TiO$_{2}$-II (Pbcn), Cl dopant on an O site, 1 in 16; SevenNet-0 (machine-learned potential); energy of substitution: 3.23 eV
Sn$_{3}$S$_{2}$O$_{4}$, two-dimensional (2D) nanosheet; PBEsol; ionization potential: 7.50 eV
MnP-type NiGe(100) surface, 10.6 Å film; PBEsol; surface energy per unit area: 2.03 J/m2
GaB$_{3}$P$_{4}$ (P$\bar{4}$3m); r²SCAN; m$_{h}$* (harmonic average over directions): 0.240 m₀
rock-salt MgS, neutral vacant S site, 32-atom cell, Mg-rich; PBEsol; E$_{form}$: 1.26 eV
ilmenite LiNbO$_{3}$; PBEsol; length of lattice vector a: 5.195 Å; unit cell dimension c: 14.18 Å [measured: a = 5.212, c = 14.356 Å (powder, Powder X-ray Rietveld refinement)]
hexagonal Na3Sb (P63/mmc), (0001) surface, 14.3 Å film; PBE; ionization potential: 2.84 eV [measured: Na3Sb (P63/mmc): ionisation energy = 3.1 eV (film, effective photoemission threshold of photocathode)]
Al$_{2}$InN$_{3}$ (Cmc2$_{1}$); PBE; crystal density: 4.796 g/cm3; average nearest-neighbor distance: 1.951 Å; length of lattice vector a: 9.834 Å; lattice parameter b: 5.655 Å; unit cell dimension c: 5.249 Å; average distance from In to its 4 nearest neighbors: 2.188 Å
YSc$_{3}$AlInN$_{6}$ (Pmm2); PET-OMat-S (machine-learned potential); formation energy per atom: -1.31 eV atom⁻¹
Li2NbBiO6 (R-3); PBEsol; calculated minimum direct band gap: 1.678 eV
Sn2Se3S, Ga substituting for Sn (next to 6 Se) in a sheet, 1 in 12; PBE (remark: doubtful); calculated maximum bandgap in the neighbourhood of the Fermi energy: 0.729 eV
Ti3O (P-31c), neutral O vacancy (site 2 of 2), 48-atom cell; r²SCAN; average outward displacement of the defect's nearest neighbors: 0.017 Å; maximum change in position of a host atom: 0.018 Å